Task: estimate the SG4 result for Sn(Al) in Sc₃Zn₈Al (R3m) (1 out of 4) (remark: doubtful: it includes the strain energy of another functional's geometry).
Answer: substitution energy 0.00 eV

Q: What does mBEEF give for the (100) face of PtPd₈Zn₂ (C2/m) (6.7 Å thin film) (remark: doubtful: it includes the strain energy of another functional's geometry)?
A: The γ_surf is 1.59 J/m².

Q: What does PBEsol give for Sb(Zr) in rock salt ZrN (1 out of 16)?
A: The substitution energy is 6.81 eV.

Q: What does r2SCAN+rVV10 give for neutral V(F) in YSeF (P4/nmm) (24-atom supercell)?
A: The total spin moment per cell is 1 μB and the highest spin magnetic moment among all atomic sites is 0.058 μB.

Q: What does r2SCAN+SOC give for Br(Se) (site 2 of 3) in a sheet of NiTa₂Se₆ (1 out of 18) (remark: doubtful)?
A: The work function φ is 5.06 eV.

Q: What does HSE12s give for the (100) face of Ag₃Cu₄ (I4/mmm) (5.7 Å thin film) (remark: doubtful: it includes the strain energy of another functional's geometry)?
A: The γ_surf is 1.07 J/m².

Task: estimate the r2SCAN result for the (112̄0) face of TiTaAlN (P6̄m2) (7.5 Å thin film).
Answer: γ_surf 2.43 J/m²

Q: What does r2SCAN give for the (001) face of CsAuSe₃ (C2/c) (10.6 Å thin film)?
A: The ionization energy is 5.18 eV.

Task: estimate the HSE06 result for Sr substituting for Zr in BaZrO3 (I4/mcm) (1 in 8).
Answer: theoretical max. energy gap near EF 3.992 eV, theoretical electronic gap between occupied and empty levels 0.000 eV, total spin moment per cell 2 μB and highest spin magnetic moment among all atomic sites 0.246 μB
When undoped BaZrO3 (cubic perovskite, Pm-3m) is measured, the band gap is 4.8 eV (powder, UV-visible spectroscopy).

Q: What does r2SCAN give for As(Sn) in GeSi₂C₂Sn (P6₃mc) (1 out of 8)?
A: The average DOS within approximately ±0.4 eV of the Fermi level is 0.151 states/eV per atom.

Q: What does PBEsol give for neutral V(Sn) (6-fold site) in KNaSn₂Cl₆ (R3) (pure-element reservoirs, 40-atom supercell)?
A: The formation energy is 2.26 eV.

Task: estimate the BLYP result for Hf₆PdGa₂ (P6̄2m).
Answer: average DOS within approximately ±0.4 eV of the Fermi level 0.924 states/eV per atom

Task: estimate the HSE06 result for Pt substituting for Pd (site 3 of 3) in Sr2Pd4Ge3Si (P-4m2) (1 in 16) (remark: doubtful: it includes the strain energy of another functional's geometry).
Answer: substitution energy -0.50 eV

Task: estimate the HSE06 result for a neutral In vacancy (site 2 of 2) in KYIn2I6 (R3) (30-atom cell).
Answer: mean outward displacement of first-shell atoms from the defect site 0.074 Å and maximum change in position of a host atom 0.933 Å

Task: estimate the PBEsol result for the (100) surface of HfZr2N (Cmc21) (4.8 Å film).
Answer: γ_surf 2.20 J/m²

Task: estimate the optPBE-vdW result for the (100) face of ZrCuGeAs (P4/nmm) (9.2 Å thin film).
Answer: theoretical VBM–CBM gap 0.00 eV

Q: What does HSE06 give for S(Sb) in Ga₄SnSb₂Se (I4̄2m) (1 out of 8)?
A: The theoretical max. energy gap near EF is 0.429 eV and the theoretical electronic gap between occupied and empty levels is 0.000 eV.

Q: What does r2SCAN+D3(BJ) give for UO₂Cl₂ (R3̄m)?
A: The unit cell dimension a is 4.950 Å, the c-axis lattice parameter is 13.85 Å, the density ρ is 5.778 g/cm³, the mean NN distance is 2.208 Å and the average distance between each O atom and its closest neighbour is 1.745 Å.
In experiments on UO2Cl2 (Pnma), the density is 5.43 g/cm³.

Q: What does RS-DDH give for PbCd₅S₆ (Pm)?
A: The theoretical max. energy gap near EF is 2.351 eV and the theoretical electronic gap between occupied and empty levels is 2.351 eV.

Q: What does PBEsol give for MnPd₁₀ (C2/m)?
A: The lowest optical-branch frequency at the BZ center (negative for an imaginary mode) is 99.24 cm^-1.

Task: estimate the r2SCAN+SOC result for Si(Sb) in Ba₂Mg₄Sn₃Sb (P4̄m2) (1 out of 4) (remark: doubtful).
Answer: average DOS within approximately ±0.4 eV of the Fermi level 0.232 states/eV per atom

Task: estimate the r2SCAN result for a neutral Sc vacancy in thortveitite (Sc2Si2O7) (C2/m) (33-atom cell).
Answer: mean outward displacement of first-shell atoms from the defect site 0.410 Å and maximum change in position of a host atom 0.738 Å

Task: estimate the optB86b-vdW result for a (001) film of NaSbS2 (about 11 Å thick, with Li for the outermost Na).
Answer: ionization energy 5.08 eV

Q: What does r2SCAN give for Si(Al) (site 3 of 4) in Ru₅Rh₂Al₇ (P2/m) (1 out of 14)?
A: The average DOS within approximately ±0.4 eV of the Fermi level is 0.516 states/eV per atom.